NaAgHgTe2 (P-4m2, no. 115) was studied in PBE0, where its theoretical minimum direct band gap equals 1.094 eV.

Within HSE06, AlScO3 (P3m1) is found to have a theoretical minimum direct band gap of 5.283 eV.

Within HSE06@PBE, Mg3Zn5Te8 (Pmm2) (Pmm2 order with 58% unlike pairs) is found to have a theoretical minimum direct band gap of 2.374 eV.

Within PBE, ordered AlP0.75As0.25 (Amm2, no. 38) is found to have a theoretical minimum direct band gap of 1.469 eV.

Ba3Ti2SnO9 (Cmmm, no. 65) (under uniaxial strain of -2.4% in the [100] direction) was studied in PBE, where its theoretical minimum direct band gap equals 2.396 eV.

2H-silicon carbide (wurtzite input cell) was studied in r²SCAN, where its theoretical minimum direct band gap equals 4.487 eV. In experiments on SiC (3C, F-43m), the smallest direct gap is 5.8 eV (X5v-X1c critical point transition, assigned with band calculation, reflectivity).

Within HSE06@PBE, orthorhombic ZnSiN2 (Pna21) (at 15 GPa) is found to have a theoretical minimum direct band gap of 5.713 eV.

SnSi6C7 (R3m, no. 160) (ε = -2.25% along [0001], all other strain components zero) was studied in PBEsol+D3, where its theoretical minimum direct band gap equals 2.086 eV.

PTO (Pm-3m, no. 221) (using the PbHfO3 cell parameters) was studied in GW (G₀W₀@PBEsol), where its theoretical minimum direct band gap equals 2.788 eV.

Within HSE06@PBE, ordered Sn0.5Ge0.5O2 (Cmmm, no. 65) is found to have a theoretical minimum direct band gap of 2.764 eV.

Within HSE06+D3(BJ)-ATM, KBiTi2O6 (Fm-3m, no. 225) (P = 4 GPa) is found to have a theoretical minimum direct band gap of 3.350 eV. In experiments on K0.5Bi0.5TiO3 (alloy, P4mm) at ambient pressure, the optical gap is 3.01 eV (ceramic, direct-gap Tauc plot, UV-visible Tauc plot).

ScTaO4 (P-4m2) was studied in PBEsol0, where its theoretical minimum direct band gap equals 5.041 eV.

Ga2B2N3P (Pmm2, no. 25) was studied in HSE06@PBE, where its theoretical minimum direct band gap equals 2.607 eV.

ordered AlP0.5As0.5 (R3m, no. 160) (under uniaxial strain of +1.5% in the [0001] direction) was studied in PBE, where its theoretical minimum direct band gap equals 2.063 eV.

Within HSE06@PBE, Al4P2AsSb (Pmm2, no. 25) is found to have a theoretical minimum direct band gap of 1.348 eV.

Within HSE06@PBE, PbAl2HfO6 (Imm2, no. 44) (-2% (010) biaxial strain) is found to have a theoretical minimum direct band gap of 4.771 eV.

Within PBE+D3, KAgAlF5 (Pmmm, no. 47) ([001]–[100] shear strain: +2.25%) is found to have a theoretical minimum direct band gap of 3.268 eV.

Within HSE06@PBE, rutile SnO2 (P42/mnm) (-1% uniaxial strain along [001]) is found to have a theoretical minimum direct band gap of 2.795 eV. Measurements on unstrained SnO2 (rutile, P42/mnm) find a band gap of 3.8 eV (powder, UV-vis-NIR diffuse reflectance).

Within HSE06, GaSc5N6 (Amm2, no. 38) is found to have a theoretical minimum direct band gap of 2.593 eV.

NaAlTe2 (I4/mcm, no. 140) (-0.5% (001) biaxial strain) was studied in HSE06@PBE, where its theoretical minimum direct band gap equals 1.922 eV.

Within PBE, MgPbSSe (R3m, no. 160) is found to have a theoretical minimum direct band gap of 1.125 eV.

Within SCAN, Zr3GeO8 (P2/m, no. 10) is found to have a theoretical minimum direct band gap of 2.720 eV.

A 2D sheet of tin monoxide (uniaxial ε = +2.4% along the shortest lattice translation) was studied in HSEsol, where its theoretical minimum direct band gap equals 4.030 eV.

Hf2SnGeO8 (Cmmm, no. 65) was studied in mBJ, where its theoretical minimum direct band gap equals 3.708 eV.